{"compound": "InNi2Y", "space_group": "Pmma, No. 51", "method": "DFT (r2SCAN)", "theoretical band gap Eg [eV]": 0.00}
{"compound": "HfCs2As2O8", "space_group": "Pnma, No. 62", "method": "hybrid DFT (HSE06)", "theoretical band gap Eg [eV]": 5.33}
{"compound": "BeAg2GeS4", "space_group": "I-42m, No. 121", "method": "hybrid DFT (HSE06)", "theoretical band gap Eg [eV]": 1.85}
{"compound": "tetragonal BiLaOS2", "expt.": "band gap 1.1 eV (layered BiS2-type, ceramic, 300 K, ultraviolet photoemission)", "method": "r²SCAN+rVV10", "theoretical band gap Eg [eV]": 1.02}
{"compound": "W12CrSc7O48", "space_group": "P1, No. 1", "method": "hybrid DFT (HSE06)", "theoretical band gap Eg [eV]": 4.99}
{"compound": "Ga2Zr5C3", "space_group": "R-3m, No. 166", "method": "DFT (r2SCAN)", "theoretical band gap Eg [eV]": 0.00}
{"compound": "Zn3MgS4", "space_group": "I-42m, No. 121", "expt.": "Zn0.75Mg0.25S (alloy, P63mc): band gap 3.95 eV (film, 300 K, optical transmission)", "method": "G0W0 with spin-orbit coupling", "theoretical band gap Eg [eV]": 4.08}
{"compound": "SnTh2N2", "space_group": "I4/mmm, No. 139", "method": "hybrid DFT (HSE06)", "theoretical band gap Eg [eV]": 0.00}
{"compound": "Ru5MnCa24O36", "space_group": "P-3, No. 147", "method": "hybrid DFT (HSE06)", "theoretical band gap Eg [eV]": 1.95}
{"compound": "Ti3Co2", "space_group": "P4/mmm", "method": "DFT (r2SCAN)", "theoretical band gap Eg [eV]": 0.00}
{"compound": "Al2Nb3C", "space_group": "P4132, No. 213", "method": "hybrid DFT (HSE06)", "theoretical band gap Eg [eV]": 0.00}
{"compound": "Ti7LaO16", "space_group": "Immm, No. 71", "method": "r²SCANh", "theoretical band gap Eg [eV]": 1.84}
{"compound": "Mg8HgZn3Te12", "space_group": "P1", "method": "an optimally tuned hybrid with spin-orbit coupling", "theoretical band gap Eg [eV]": 2.99}
{"compound": "AgCuCdGeSe4", "space_group": "I-4", "method": "DFT (r2SCAN)", "theoretical band gap Eg [eV]": 0.11}
{"compound": "orthorhombic SiAs2", "system": "start: r²SCAN", "method": "GW (G0W0@r²SCAN)", "theoretical band gap Eg [eV]": 1.70}
{"compound": "LaGeSbO6", "space_group": "P312", "method": "DFT (r2SCAN)", "theoretical band gap Eg [eV]": 4.45}